DFT results

Task: estimate the evGW0 result for selenium(IV) fluoride in P212121, No. 19.
Answer: computed band gap 8.70 eV

Task: estimate the r²SCAN+rVV10 result for hafnium triselenide in P21/m, No. 11.
Answer: computed band gap 0.52 eV
In the lab, it shows an optical gap of 1.02 eV (ZrSe3 type, diffuse reflectance spectroscopy).

Task: estimate the HSE06 hybrid DFT result for pyrite-type rhodium ditelluride.
Answer: computed band gap 0.00 eV
When it is measured, the band gap is 0 eV (pyrite type, a metal, no gap).

Task: estimate the r2SCAN meta-GGA result for Cu8BaP4 in I4/m, No. 87.
Answer: computed band gap 0.00 eV

Q: What does HSE06 hybrid DFT give for SiSeS in Ima2, No. 46?
A: The computed band gap is 3.26 eV.

Q: What does DD-r²SCANH with spin-orbit coupling give for ordered CdSe0.8S0.2 in Imm2, No. 44?
A: The computed band gap is 1.86 eV.

Task: estimate the DD-r²SCANH with spin-orbit coupling result for monoclinic Ga2S3 in Cc.
Answer: computed band gap 3.60 eV
Measurements on it find a band gap of 3.2 eV.

Q: What does HSE06 hybrid DFT give for IrCoLa2O6 in P21/c, No. 14?
A: The computed band gap is 1.31 eV.
In the lab, it shows a band gap of 0.26 eV (thermal activation of resistivity).

Q: What does DFT (PBEsol) give for Al3Hf5N in P63/mcm, No. 193?
A: The computed band gap is 0.00 eV.

Q: What does r2SCAN meta-GGA give for PdLaSb in P63mc, No. 186?
A: The computed band gap is 0.00 eV.

Task: estimate the HSE06 hybrid DFT result for PrCN2F in Cmcm, No. 63 (remark: 4f levels left out).
Answer: computed band gap 3.96 eV

Task: estimate the DD-r²SCANH result for huntite-type SmAl3B4O12 (remark: 4f levels left out).
Answer: computed band gap 9.11 eV

Q: What does G0W0 with spin-orbit coupling give for β-GaS in P63/mmc?
A: The computed band gap is 2.81 eV.
Experimentally, it has a band gap of 2.53 eV.

Q: What does HSE06 hybrid DFT give for InCd2AgS4 in Pmn21, No. 31?
A: The computed band gap is 1.87 eV.

Task: estimate the HSE06 hybrid DFT result for Ag5SbS4 in Cmc21, No. 36.
Answer: computed band gap 1.57 eV
In experiments on Ag5SbS4 (Cmc21), the band gap is 1.6 eV (stephanite).

Task: estimate the HSE06 hybrid DFT result for In2Pt2O7 in Fd-3m, No. 227.
Answer: computed band gap 3.83 eV

Q: What does HSEsol give for Ca5Pb2HgBr16 in Cm?
A: The computed band gap is 3.06 eV.

Q: What does DD-r²SCANH with spin-orbit coupling give for ordered Mg0.2Zn0.8S in Cmc21, No. 36?
A: The computed band gap is 4.33 eV.

Task: estimate the HSE06 hybrid DFT result for Ge3TeSe2 in P3m1, No. 156.
Answer: computed band gap 0.69 eV

Q: What does HSE06 hybrid DFT give for Hg2NaO2I in P6222, No. 180?
A: The computed band gap is 2.56 eV.

Task: estimate the HSE06 hybrid DFT result for HoBiS3 in R3c (remark: 4f levels left out).
Answer: computed band gap 2.47 eV

Q: What does HSE06 hybrid DFT give for V4Sr4O11 in Pm, No. 6?
A: The computed band gap is 1.96 eV.

Task: estimate the HSE06 hybrid DFT result for CuBe2GaS4 in I-42m.
Answer: computed band gap 3.39 eV

Q: What does HSEsol give for Cd15HgMg8Se16S8 in P1, No. 1?
A: The computed band gap is 2.27 eV.